ordered Ge$_{0.5}$Si$_{0.5}$O$_2$ (space group P2) was studied in PBEsol, where its average volume per atom equals 13.2 Å³ per atom. wurtzite CdS was studied in PW91+U (remark: doubtful), where its ε$_∞$ (isotropic average) equals 6.114 and its direction-averaged n(0) equals 2.473. Experiment gives it an electronic permittivity of 5.31 (wurtzite) and a refractive index of 2.5 (visible spectrum). LiVH4 (space group I41md) was studied in r²SCAN (remark: not the ground state), where its net spin moment equals 0.33 μ_B/atom. Within HSE06@PBE, rhombohedral KAsF$_6$ (space group R$\bar{3}$) (-3% uniaxial strain parallel to [11$\bar{2}$0]) is found to have a computed E$_g$^dir of 7.281 eV. HfTi$_2$NiSi$_4$ (space group Pm) (ε$_{biax}$ = +1.5% in the (100) plane, all other strains zero) was studied in r²SCAN, where its ⟨d$_{NN}$⟩ equals 2.432 Å, its minimum first-shell distance around Ti equals 2.598 Å and its distance from titanium to the furthest atom in its first coordination sphere equals 2.773 Å. Within LDA, GeSn$_2$C$_3$ (space group P3m1) (P = 6 GPa) is found to have a mean density of states in a window of roughly ±0.2 eV centred on E$_F$ of 0.250 states/eV per atom. Within PBE, MgZn3O4 (space group Cm) (+4.5% biaxial strain in the (001) plane) is found to have a directional harmonic mean hole mass ⟨1/m$_h$*⟩⁻¹ of 0.569 mₑ, a ΔE vs. the undeformed cell of 25.06 meV per atom and an average in-plane stress (tensile positive) of 7.208 GPa. Within MACE-MPA-0 (machine-learned potential), Co$_6$PbSb (space group P4/mmm) is found to have a Voigt–Reuss–Hill shear modulus of 55.37 GPa, a Hill Young's modulus E$_H$ of 149.1 GPa, a C11 of 204.8 GPa, a C12 of 136.6 GPa, a C13 of 142.1 GPa and a C33 of 205.5 GPa. KLaZrNbO$_6$ (space group F$\bar{4}$3m) was studied in PBEsol, where its lattice constant a equals 8.123 Å, its crystallographic density D$_x$ equals 5.678 g/cm³ and its ⟨d$_{NN}$⟩ equals 2.176 Å. AlCu (space group R-3m) (+1.5% uniaxial strain along [0001]) was studied in PBE, where its mean density of states in a window of roughly ±0.2 eV centred on E$_F$ equals 0.325 states/eV per atom, its Fermi velocity averaged over the Fermi surface equals 9.369 10⁵ m/s and its ΔE vs. the undeformed cell equals 1.850 meV per atom. Within PBEsol, Na$_2$TiO$_3$ (space group C2/c) (+1% uniaxial strain parallel to [001]) is found to have a CBM effective mass of 2.65 mₑ. orthorhombic SiS2 (space group Ibam) (at 2 GPa) was studied in PBE+D3(BJ) (remark: without LO-TO splitting), where its top zone-centre optical mode equals 621 cm⁻¹. Experimentally, SiS2 (bulk chain structure of edge-sharing tetrahedra, Ibam) at ambient pressure has a highest zone-centre phonon of 630 cm⁻¹ (Raman). CuAuO$_2$ (space group R$\bar{3}$m) (using the CuScO$_2$ cell parameters) was studied in PBEsol, where its ⟨d$_{NN}$⟩ equals 1.861 Å and its ⟨d$_{NN}$⟩ (Au site, 6-fold coordination) equals 2.135 Å. Within PBE, ordered GaP$_{0.4}$As$_{0.4}$Sb$_{0.2}$ (space group I$\bar{4}$m2) is found to have an average volume per atom of 23.9 Å³ per atom. Within RPBE, Re$_2$CoSi (space group F$\bar{4}$3m) (using the Mn$_2$CoSi cell parameters) is found to have a net spin moment of 0.39 μ_B/atom. Within PET-OMAD-S (machine-learned potential), zincblende CdSe (space group F$\bar{4}$3m) (P = 2 GPa) is found to have an average volume per atom of 27.2 Å³ per atom. When CdSe (P63mc) at ambient pressure is measured, the volume is 28.05 Å³/atom (diffraction). ZrV$_2$SSe$_5$ (space group P3m1) ((0001) biaxial strain, ε = -3.6%) was studied in LDA, where its mean density of states in a window of roughly ±0.2 eV centred on E$_F$ equals 0.665 states/eV per atom, its spin polarization near the Fermi level equals -0.30 % and its largest local magnetic moment (spin contribution) equals 0.071 μ_B. Within r²SCAN, a two-dimensional structure of C (both in-plane lattice constants changed by -2.4%) (remark: doubtful) is found to have a work function of 4.05 eV. 2H-WSe$_2$ (space group P6$_3$/mmc) ((0001) biaxial strain, ε = +1%) was studied in PBE+D3(BJ) (remark: without LO-TO splitting), where its top zone-centre optical mode equals 304 cm⁻¹. As measured, unstrained WSe2 (P63/mmc) has a highest zone-centre phonon of 310 cm⁻¹ (resonant Raman scattering). Within rSCAN, Zn3S2Se (space group P3m1) (at 3 GPa) is found to have a CBM effective mass of 0.18 mₑ. Si$_4$CGe$_3$ (space group Amm2) (under uniaxial strain of +1% in the [010] direction, other dimensions fixed) was studied in MACE-MPA-0 (machine-learned potential), where its ΔE vs. the undeformed cell equals 0.833 meV per atom and its longitudinal stress in uniaxial tension (+) or compression (−) equals 1.431 GPa. Within non-SCC DFTB+LJ (tight binding), a two-dimensional structure of BN (uniaxial strain ε$_{xx}$ = +2.4%, x ∥ shortest lattice vector) (remark: without LO-TO splitting) is found to have a top zone-centre optical mode of 1381 cm⁻¹. Within r²SCAN, Cs$_2$CaV$_4$O$_{12}$ (space group P4/mmm) is found to have a net spin moment of 0.00 μ_B/atom. Within RPBE, W$_3$Ta (space group P2/m) (using the W$_3$Mo cell parameters) is found to have a computed E$_g$ of 0.00 eV. Within PBEsol, GaAl$_5$P$_6$ (space group Cm) (under uniaxial strain of -2.4% in the [010] direction, other dimensions fixed) (remark: doubtful) is found to have a CBM effective mass of 0.32 mₑ. Within AM05, AlNbC$_2$ (space group P3m1) (using the AlVC$_2$ cell parameters) is found to have a computed E$_g$ of 0.00 eV. YNbO$_4$ (space group I$\bar{4}$m2) (P = 12 GPa) was studied in HSE06@PBE, where its computed E$_g$ equals 3.94 eV. Experiment gives YNbO4 (C2/c) at ambient pressure a band gap of 4.1 eV (powder, absorption edge and luminescence excitation). Within PBEsol, wurtzite Si$_{0.5}$Ge$_{0.5}$ ((10$\bar{1}$0) biaxial strain, ε = +0.8%) is found to have an average volume per atom of 21.7 Å³ per atom. Within r²SCAN, ordered Cd$_{0.5}$Zn$_{0.5}$O (space group P3m1) is found to have a computed E$_g$^dir of 0.401 eV. LaPbAlNbO$_6$ (space group F$\bar{4}$3m) ((001) biaxial strain, ε = -3%) was studied in PET-MAD-S 1.6 (machine-learned potential), where its average volume per atom equals 11.6 Å³ per atom. ScFeGe (space group P-62m) (+1% biaxial strain in the (10-10) plane, other dimensions held) was studied in LDA, where its mean density of states in a window of roughly ±0.2 eV centred on E$_F$ equals 1.137 states/eV per atom, its spin polarization near the Fermi level equals -51.50 % and its largest local magnetic moment (spin contribution) equals 1.779 μ_B. As measured, unstrained ScFeGe (hexagonal Fe2P-type, P-62m) has an ordered moment of 0.53 μB (single crystal, for Fe, 4 K, single-crystal neutron diffraction). Within PW91, MnPd2Ge (space group Fm-3m) (on the lattice of MnCo2Ge) is found to have a net spin moment of 0.87 μ_B/atom. In the lab, unstrained MnPd2Ge (L2_1, Fm-3m) shows a saturation moment per atom of 0.8 μB (additional phase present).